Simulation summary

Compound & Space group & Case & Functional & Mean atomic volume [Å^3/atom] & measured \\
\hline
Bi7AlSi8O28 & P1 & - & B3LYP & 13.7 & - \\
antipolar orthorhombic ZrO$_{2}$ & - & - & r2SCAN & 11.3 & ZrO2 (P21/c): volume = 11.73 Å³/atom (298 K, diffraction) \\
rhombohedral FeMo(BO$_{3}$)$_{2}$ & R$\bar{3}$, no. 148 & - & r2SCAN+U & 9.6 & - \\
tetragonal Zn$_{4}$PS$_{2}$Cl & I$\bar{4}$2m, no. 121 & - & r2SCAN & 20.6 & - \\
cubic La$_{2}$AgSb$_{3}$O$_{11}$ & Pn$\bar{3}$, no. 201 & - & PBEsol & 13.0 & - \\
monoclinic Bi$_{2}$Ge$_{2}$O$_{7}$ & C2/m, no. 12 & - & r2SCAN & 14.8 & - \\
YAl3N4 & Pmc21 & - & r2SCAN & 12.0 & - \\
KYHfTiO6 & P21/c & - & r2SCAN+rVV10 & 13.0 & - \\
ZrBiPo2 & I4/mcm & no spin & r2SCAN+D4 & 30.6 & - \\
tetragonal Ca$_{3}$Y$_{2}$Hf$_{7}$Al$_{2}$Te$_{5}$ & I4/mmm, no. 139 & - & PBEsol & 24.6 & - \\
GaAl3N4 & P3m1 & - & r2SCAN & 10.7 & - \\
tetragonal KIr$_{4}$Si$_{4}$ & P4/mmm, no. 123 & - & r2SCAN & 15.4 & - \\
α-NbPt$_{3}$ & - & - & r2SCAN & 15.6 & NbPt3 (P21/m): volume = 15.35 Å³/atom (diffraction) \\
Ca2BiSbO6 & R3 & - & r2SCAN & 14.1 & - \\
rhombohedral Ac$_{2}$NF & R$\bar{3}$m, no. 166 & - & r2SCAN & 20.9 & - \\
monoclinic Nb$_{9}$Rh$_{26}$Pd$_{9}$ & Cm, no. 8 & - & PBEsol & 14.3 & - \\
orthorhombic Ba$_{3}$MgAu$_{5}$ & Pnma, no. 62 & - & r2SCAN & 28.5 & - \\
Mg2AuInS4 & Pmn21 & - & r2SCAN & 23.4 & - \\
monoclinic Cs$_{2}$W$_{2}$O$_{7}$ & P2$_{1}$/c, no. 14 & - & r2SCAN+U+rVV10 & 16.6 & - \\
WPt3 & P-3m1 & - & r2SCAN & 15.4 & - \\
rhombohedral Ag$_{4}$TiNb$_{3}$O$_{12}$ & R3c, no. 161 & - & r2SCAN & 12.0 & - \\
TlGaSiSe4 & I222 & - & r2SCAN+rVV10 & 28.1 & - \\
luzonite-type In$_{0.75}$Ga$_{0.25}$As & P$\bar{4}$3m, no. 215 & - & r2SCAN+rVV10 & 26.6 & - \\
trigonal Ta$_{2}$Nb$_{2}$InC$_{2}$ & P$\bar{3}$m1, no. 164 & NSP calculation & r2SCAN & 14.9 & - \\
Hf5InB8Bi & P3m1 & - & r2SCAN & 13.0 & - \\
monoclinic Sr$_{6}$Zr$_{3}$O$_{10}$S$_{2}$ & P2$_{1}$/c, no. 14 & - & r2SCAN & 16.9 & - \\
hexagonal NaTaS$_{2}$ & P$\bar{6}$m2, no. 187 & - & r2SCAN & 17.8 & - \\
tetragonal Cs$_{3}$TlCl$_{4}$ & P4/mmm, no. 123 & - & r2SCAN+rVV10 & 32.3 & - \\
KSrLaV2O8 & R3m & - & r2SCAN & 14.0 & - \\
La3WO6(BO3) & P63 & - & r2SCAN & 13.6 & volume = 13.25 Å³/atom (diffraction) \\
tetragonal NaBeAsO$_{4}$ & I$\bar{4}$, no. 82 & - & r2SCAN & 12.0 & - \\
rhombohedral ScHf$_{3}$C$_{4}$ & R$\bar{3}$m, no. 166 & - & r2SCAN & 12.6 & - \\